Computed values

PET-MAD-S 1.6 (machine-learned potential) gives B2 HfOs a volume of 17 Å³/atom. When HfOs (Pm-3m) is measured, the volume is 16.99 Å³/atom (diffraction).
r2SCAN gives rhombohedral Ni3Sn2O2 (space group R-3m, no. 166) a volume of 15 Å³/atom.
r2SCAN gives trigonal Ti2TaC3 (space group P-3m1, no. 164) a volume of 10 Å³/atom.
CHGNet 0.3.0 (machine-learned potential) predicts that cubic copper (Cu) (space group Fm-3m, no. 225) has a volume of 12 Å³/atom. In the lab, it shows a volume of 11.81 Å³/atom (diffraction).
r2SCAN predicts that B2 ScAg (space group Pm-3m, no. 221) (P = 5 GPa) has a volume of 19 Å³/atom. Experimentally, ScAg (Pm-3m) at ambient pressure has a volume of 19.86 Å³/atom (diffraction).
AM05 gives rock-salt LaTe (space group Fm-3m) a volume of 33 Å³/atom. In the lab, it shows a volume of 32.91 Å³/atom (diffraction).
LDA gives tetragonal InGa3As4 (space group P-4m2, no. 115) a volume of 23 Å³/atom.
LDA predicts that tetragonal Al2PSb (space group P-4m2, no. 115) (uniaxial strain ∥ [110]: -1.2%) has a volume of 24 Å³/atom.
optB86b-vdW gives Ge2Si (space group I41/amd) (+1% biaxial strain in the (001) plane) a volume of 23 Å³/atom.
AM05 gives trigonal In2AlN3 (space group P3m1, no. 156) a volume of 14 Å³/atom.
PBEsol predicts that hexagonal ZrMoN2 (space group P-6m2, no. 187) has a volume of 11 Å³/atom.
PET-OMAD-S (machine-learned potential) predicts that cubic Mg4AgAu3 (space group Im-3m, no. 229) has a volume of 17 Å³/atom.
PBEsol predicts that cubic boron monoarsenide ((111) in-plane biaxial strain of -1.6%) has a volume of 13 Å³/atom. As measured, unstrained BAs (F-43m) has a volume of 13.63 Å³/atom (diffraction).
LDA gives fcc calcium metal (P = 6 GPa) a volume of 31 Å³/atom. Experiment gives Ca (Fm-3m) at ambient pressure a volume of 43.93 Å³/atom (298 K, diffraction).
PBEsol gives chalcopyrite lithium gallium diselenide a volume of 23 Å³/atom. Measurements on LiGaSe2 (Pna21) find a volume of 22.98 Å³/atom (diffraction).
r2SCAN predicts that rhombohedral calcium carbodiimide (CaCN2) (space group R-3m, no. 166) has a volume of 15 Å³/atom. Experimentally, CaCN2 (R-3m) has a volume of 14.54 Å³/atom (diffraction).